Calculated properties

Pt₂Si (Fm3̄m, No. 225); r²SCAN (remark: without LO-TO splitting); highest-frequency Γ mode without LO–TO splitting 328 cm⁻¹
rhombohedral Sb, -0.5% biaxial strain in the (0001) plane; GGA-PBEsol; relative change in the (0001) interplanar spacing 0.537 %
Na2AgBi3S6 (C2/m); LDA; harmonic mean of the directional hole effective masses 0.453 m₀
6H-SiC, -1% biaxial strain in the (10-10) plane; GGA-PBE; V/N 10 Å3/atom [lab value: unstrained SiC (6-layer polytype, P63mc): volume 10.36 Å³/atom (diffraction)]
Al2NP (P3m1), +1% biaxial strain in the (0001) plane; GGA-PBEsol; minimum optical phonon frequency ω_min at the Γ point (imaginary modes negative) 146.3 cm⁻¹
TaNb3O8 (Pmmm); r²SCAN; formation enthalpy -2.8 eV per atom
CdZnTe2 (R3m), +3.6% shear strain between [1-100] and [0001]; GGA-PBEsol; calculated Eg 0.7 eV
SnNb₃Se₂S₆, nanosheet, +1.5% biaxial strain in its plane; GGA-PBE; strain-induced change in total energy 3.704 meV/atom; average in-plane stress (tensile positive) 1.096 N/m